Calculated properties

DFT-LDA predicts that Pd3WTi4 [P4/mmm, #123] has a density of states within about 0.2 eV of the Fermi level of 1.241 states/eV per atom.
DFT-LDA gives Sr2SH2 [I4/mmm, #139] a mean electron mass of 0.41 electron masses.
vdW-DF-cx gives BaRaSe2 [R-3m, #166] a theoretical band gap of 2.0 eV.
r2SCAN meta-GGA gives magnesium fluorosilicate [Fm-3m, #225] a static permittivity of 4.
MGGAC predicts that AsGaO2S [P4mm, #99] has a hole mass (harmonic mean over directions) of 0.600 m_e.
r2SCAN meta-GGA predicts that Ni3Si [Pm-3m] has a lowest optical phonon at the zone centre (negative if imaginary) of 211.3 cm⁻¹.
DFT (PBEsol) predicts that HfCo2Si2 [I4/mmm, #139] (biaxially strained by -3% in the (100) plane) has a resistivity at 300 K of 13 μΩ cm.
DFT (PBEsol) predicts that AlCu [I41/amd] has a volume of 13 Å³ per atom. In experiments on AlCu (C2/m), the volume is 14.03 Å³/atom (diffraction).
HSE06 hybrid DFT predicts that Zr2Hf2CoIrSi4 [C222] (on the lattice of Zr2Ta2CoIrSi4) has a density of states within about 0.2 eV of the Fermi level of 0.374 states/eV per atom, a spin polarisation near the Fermi level of 12.66 % and a largest spin moment on one atom of 1.741 μB.
r2SCAN meta-GGA gives HfBa2Se4 [I4/mmm, #139] (remark: doubtful) a mean electron mass of 0.24 electron masses.
HSE06 hybrid DFT gives Sc2Rb2F4Br3Cl [I4mm, #107] (biaxially strained by -1.5% in the (001) plane) a theoretical band gap of 5.2 eV.
DFT-LDA predicts that Cu2RhMg [P4/mmm, #123] has a volume of 13 Å³ per atom.
PET-OMat-S (machine-learned potential) gives Ir2TiCaGe [I-4m2, #119] (remark: without LO-TO splitting) a top optical phonon of 273 cm⁻¹.
HSE06 hybrid DFT gives rock-salt gallium(III) nitride [Fm-3m, #225] a volume of 9 Å³ per atom. When GaN (P63mc) is measured, the volume is 11.52 Å³/atom (diffraction).
HSE06 hybrid DFT gives SnInIr2 [P4/mmm, #123] an energy of formation of -0.2 eV per atom.
DFT-LDA gives CuY [P6_3/mmc, #194] (remark: doubtful: it includes the strain energy of another functional's geometry) an energy of formation of -0.1 eV per atom. When CuY (Pm-3m) is measured, the formation enthalpy is -39 kJ/mol.